## Ti2Ru3Al [Cmmm]
HSE06 results
volume: 14 Å³/atom

## IrCu2 [Immm]
r2SCAN-L results
volume: 13 Å³/atom

## ordered HfSe1.5Te0.5 [P3m1], -1.5% strain applied along the [1-100] axis
HSE06+D3(BJ) results
volume: 25 Å³/atom

## BeZn4Se3Te2 [Imm2], -1% strain applied along the [010] axis
r2SCAN results
volume: 24 Å³/atom

## ZrTi2AlIn2 [I4/mmm]
r2SCAN results
volume: 19 Å³/atom

## IrAgCu6 [P4/mmm]
PET-MAD-S 1.6 (machine-learned potential) results
volume: 13 Å³/atom

## Heusler ZrPd2Al [Fm-3m]
PBEsol results
volume: 16 Å³/atom

## SnSb2S2Te2 [R3m], +1.6% strain applied along the [1-100] axis
r2SCAN+rVV10 results
volume: 28 Å³/atom

## Pd5PtAg2 [P2/m]
HISS results
volume: 15 Å³/atom

## GdSH [P63/mmc]
PET-OMat-S (machine-learned potential) results
volume: 16 Å³/atom

## Mn2OsC6As6 [P-31m]
r2SCAN results
volume: 22 Å³/atom

## FeCu2Ga4 [I4/mmm], -2% biaxial strain in the (100) plane
SG4 results
volume: 13 Å³/atom

## MgYAu2 [P4/mmm]
LDA results
volume: 19 Å³/atom

## Ba2BiNbO6 [R-3]
GAM results
volume: 16 Å³/atom

## Mg5ZnTe6 [P-31m], +2% strain applied along the [0001] axis
r2SCAN+rVV10 results
volume: 26 Å³/atom

## L12 Cu3Pt
PET-MAD-S 1.6 (machine-learned potential) results
volume: 13 Å³/atom

## CdSiBr6 [R-3]
PBEsol results
volume: 26 Å³/atom

## NiB [Pnma]
r2SCAN results
volume: 8 Å³/atom
lab value: NiB (Cmcm): volume = 8.02 Å³/atom (diffraction)

## marcasite-type NiSb2
PBEsol results
volume: 21 Å³/atom
lab value: volume = 19.00 Å³/atom (diffraction)

## NbRhCu4 [F-43m]
HSE06 results
volume: 13 Å³/atom

## AlPOSe3 [P1]
MACE-MPA-0 (machine-learned potential) results
volume: 25 Å³/atom

## SO2 [P21], under 6 GPa pressure
vdW-DF-C09 results
volume: 12 Å³/atom
lab value: SO2 (Aea2) at ambient pressure: volume = 18.45 Å³/atom (143 K, diffraction)

## ordered Ga0.5Al0.5N [P3m1], -2.4% (10-10) biaxial strain
PBEsol results
volume: 11 Å³/atom

## CsCl-type LaIn
PBEsol results
volume: 30 Å³/atom

## ZrPt5Sb [P4/mmm]
rev-vdW-DF2 results
volume: 18 Å³/atom

## CdSnZn2Te4 [I-4], +1.5% uniaxial strain along [001]
r2SCAN results
volume: 34 Å³/atom

## Hf2TiSe6 [C2/m]
rVV10 results
volume: 25 Å³/atom

## TaNbAsP [Pmm2]
WC results
volume: 16 Å³/atom

## Sr2AsBr [R-3m]
PET-OMAD-S (machine-learned potential) results
volume: 32 Å³/atom

## SrZn5 [P6/mmm]
SOGGA11 results
volume: 22 Å³/atom
lab value: SrZn5 (Pnma): volume = 19.59 Å³/atom (diffraction)

## SrZrAu2Zn2 [P-3m1]
LDA results
volume: 20 Å³/atom

## MgCdHg3S5 [R3m]
r2SCAN results
volume: 25 Å³/atom